Compound & Symmetry & Case & experiment & Functional & Remark & Result \\
\hline
CuF$_{3}$ & #167 & (10$\bar{1}$0) in-plane biaxial strain of +1.2% & - & DFT-PBEsol & - & mean atomic volume 12.2 Å³/atom \\
stannite-type Cu2HgSnTe4 & - & strained +0.75% in shear between [110] and [001] & - & HSEsol & - & computed energy gap 0.28 eV \\
CrB-type TaB & - & (001) in-plane biaxial strain of +1.6% & - & HSEsol & - & density of electronic states g(E) within roughly 0.2 eV on either side of the Fermi level 0.193 states/eV per atom; mean magnitude of the group velocity on the Fermi surface 7.194 10⁵ m/s; strain-induced change in total energy 11.22 meV per atom; average in-plane stress (tensile positive) 9.898 GPa \\
ordered Ti$_{0.5}$Zr$_{0.5}$O$_{2}$ & #26 & - & Ti0.5Zr0.5O2 (alloy, Pbcn): highest zone-centre phonon = 799 cm⁻¹ (Raman spectroscopy) & DFT-PBEsol & without LO-TO splitting & highest optical phonon frequency at Γ 968 cm^-1 \\
Na2RhO2F & P-3m1 & - & - & rSCAN & - & computed energy gap 1.84 eV \\
Nb$_{3}$Mo$_{3}$AgAl & #146 & - & - & DFT-PBEsol & - & density of electronic states g(E) within roughly 0.2 eV on either side of the Fermi level 1.063 states/eV per atom; G$_{H}$ 79.06 GPa; E$_{VRH}$ 210.2 GPa; second-order elastic constant C$_{11}$ 304.9 GPa; second-order elastic constant C$_{12}$ 142.6 GPa; second-order elastic constant C$_{13}$ 167.3 GPa \\
IrRhAl4 & C2/m & - & - & MS0 & - & mean atomic volume 13.9 Å³/atom \\
Rb$_{2}$ZnSiTe$_{4}$ & #121 & - & - & PET-OMAD-S (machine-learned potential) & - & formation energy from the elements -0.58 eV per atom \\
Cd2Zn4S3Te3 & P3m1 & - & - & DFT-r2SCAN & without LO-TO splitting & highest optical phonon frequency at Γ 325 cm^-1 \\
MoCuAl2 & P4/mmm & - & - & SevenNet-l3i5 (machine-learned potential) & - & mean atomic volume 14.3 Å³/atom \\
Hf2MnRh & P4/mmm & +1.6% uniaxial strain along [110], other dimensions held & - & DFT-r2SCAN & - & mean nearest-neighbour distance 2.744 angstrom; shortest Mn–neighbor distance in the first coordination shell 2.723 angstrom; longest Mn bond length in the first coordination shell 2.753 angstrom \\
VPd$_{2}$Zn & #123 & - & - & PET-OMat-S (machine-learned potential) & - & incompressibility 164 GPa \\